Calculations on alpha-Ge₃N₄ with GGA-PBEsol yield an E_form of -0.2 eV per atom. In the lab, Ge3N4 (phase not stated) shows a formation enthalpy of -15.1 kcal/mol (298 K). Calculations on a (001) thin film of NiCu₆ (about 8 Å thick ({311} on the underlying cubic axes), with Au for the outermost Cu) with GGA-PBEsol yield an electronic density of states near the Fermi level (within about 0.2 eV) of 0.404 states/eV per atom. Calculations on trigonal Ga₃Al₂InN₆ (No. 157) with PBEsol+D3 yield an E_form of -1.0 eV per atom. Calculations on P on the S site (1-fold site) in a sheet of Bi₂OS₂ (12.5% P) with GGA-PBEsol yield a calculated widest band gap in the vicinity of the Fermi level of 0.626 eV and a calculated E_LUMO − E_HOMO of 0.000 eV. Calculations on P-AuBr with r2SCAN+D3(BJ) yield a unit cell dimension a of 4.196 angstrom, a lattice parameter c of 12.49 angstrom, a mass per unit volume of 8.365 g cm⁻³, an average nearest-neighbor distance ⟨dNN⟩ of 2.473 angstrom and an average spacing between adjacent layers of 6.244 angstrom. In experiments on it, a = 4.296, c = 12.146 Å (diffraction). In experiments on AuBr (phase not stated), the density is 7.9 g/cm³. Calculations on the (001) surface of wulfenite (PbMoO4) (I41/a) (9.0 Å film) with GGA-PBEsol yield a conduction band minimum below the vacuum level of 4.5 eV. With HSE06@PBE, we obtain for a free-standing 2D crystal of Al₃BN₄ a conduction band minimum below the vacuum level of 2.1 eV. Calculations on anatase-type SnO₂ with SevenNet-0 (machine-learned potential) yield an E_form of -1.6 eV per atom. In the lab, SnO2 (rutile, P42/mnm) shows a formation enthalpy of -138.8 kcal/mol.